Calculated properties

According to PBE+D3(BJ), SrHBr (P4/nmm, tetragonal) has a volume per atom of 21.2 A^3/atom. When it is measured, the volume is 21.99 Å³/atom (diffraction). At the GGA-PBE level, Ba2SiVS6 (P-3m1, trigonal) (remark: doubtful) shows a spin polarisation in the vicinity of the Fermi level of 97.52 % and a highest spin moment of any atom of 1.070 μ_B. According to PW91, RhCo (P3m1) (P3m1 order with 12% unlike pairs) (remark: doubtful: it includes the strain energy of another functional's geometry) has a relative energy vs. P63/mmc ordering of 5.555 meV/atom. At the PET-MAD-S 1.6 (machine-learned potential) level, Y6ScInN8 (C2/m, monoclinic) (uniaxially strained by -2.4% along [001]) shows a volume per atom of 13.8 A^3/atom. At the r²SCAN level, LiAsSe2 (P4/mmm) (remark: doubtful) shows a mean density of states in a window of roughly ±0.2 eV centred on E_F of 0.151 states/eV per atom and an avg. Fermi velocity v_F of 3.700 10⁵ m/s. At the r²SCAN level, Y3AlN4 (R-3m, rhombohedral) shows a modulus of rigidity (Hill average) of 94.41 GPa, a VRH-averaged elastic modulus E of 241.4 GPa, a C11 of 310.4 GPa, a C12 of 138.0 GPa and a C13 of 90.08 GPa. At the GGA-PBEsol level, ZrTi2VSi4 (Pmm2) (at 16 GPa) shows a volume per atom of 13.3 A^3/atom. At the GGA-PBE level, WMoO6 (P4mm, tetragonal) (+2% biaxial strain parallel to (001)) shows a theoretical band gap E_g of 0.16 eV.